Calculated properties

1. Y2Co12As7 (No. 174): PBE cell volume per atom 13 Å3/atom
2. CrAu4 (No. 87), cell parameters taken from TiAu4: PBE mean density of states in a window of roughly ±0.2 eV centred on E_F 0.500 states/eV per atom, spin polarization around the Fermi energy 28.29 %, largest single-site spin moment (m_max) 3.534 Bohr magnetons, Drude ħω_p (rms average over x, y and z) 5.531 eV, bare in-plane plasma frequency ω_p,ab 5.622 eV, ħω_p,c 5.344 eV [lab value: unstrained CrAu4 (Au4X structure, I4/m): ordered moment 3.2 μB (for Cr, literature magnetic measurement)]
3. PrFeS3 (No. 221): r2SCAN total magnetic moment per atom 1.1 μB/atom
4. Bi7Sb (No. 160), +1% [0001] uniaxial strain: BLYP (remark: doubtful: it relaxed to a cell whose proportions differ from the given one's by over 8%) energy relative to the unstrained structure 0.111 meV/atom, longitudinal stress in uniaxial tension (+) or compression (−) 0.086 GPa
5. Ti3IrSi4 (Pm): LDA (VWN) mean density of states in a window of roughly ±0.2 eV centred on E_F 0.567 states/eV per atom
6. Ga3AlN4 (No. 166): r2SCAN density ρ 6.670 g cm⁻³, nearest-neighbor distance averaged over all atoms 2.079 Å, unit-cell edge length a 2.951 Å, c 28.93 Å, average Ga-site bond length (6 nearest neighbors) 2.100 Å
7. antiperovskite Fe3GaC, moments aligned ferromagnetically: rSCAN (remark: doubtful: it includes the strain energy of another functional's geometry) formation energy from the elements 0.1 eV atom⁻¹
8. SrMg2Bi2 (No. 164), cell parameters taken from CaMg2Bi2: PBEsol nearest-neighbor distance averaged over all atoms 2.976 Å, average Sr-site bond length (6 nearest neighbors) 3.311 Å